At the r2SCAN+rVV10 level, MnGeSe<sub>4</sub> in C2/m (cell parameters taken from MnGeS<sub>4</sub>) shows a calculated band-gap energy of 0.00 eV. According to evGW0@r2SCAN, RbGeCl<sub>3</sub> in R-3 has a calculated band-gap energy of 6.98 eV. Measurements on RbGeCl3 (P21/m) find an optical gap of 3.9 eV (powder, UV-visible absorption edge). According to DFT (LDA), Zr2B3 in Cmcm has a calculated band-gap energy of 0.00 eV. According to HSE03, Kr in Fm-3m has a calculated band-gap energy of 8.37 eV. As measured, Kr (solid, Fm-3m) has a band gap of 11.61 eV. At the optPBE-vdW level, bismuth iron aluminum oxide (BiFe<sub>2</sub>AlO<sub>6</sub>) in P4/mmm shows a calculated band-gap energy of 0.00 eV. According to DFT-HSE06, Sc2CoGaGe in C2/m (-1.5% uniaxial strain along [100]) has a calculated band-gap energy of 0.00 eV. At the DFT-r2SCAN level, V<sub>2</sub>IrRh intermetallic in Cmmm (+5.4% [100]/[001] shear strain) shows a calculated band-gap energy of 0.00 eV. According to DFT (LDA), NbV<sub>2</sub>S<sub>2</sub>Se<sub>4</sub> in P3m1 (FM ordering) has a calculated band-gap energy of 0.00 eV.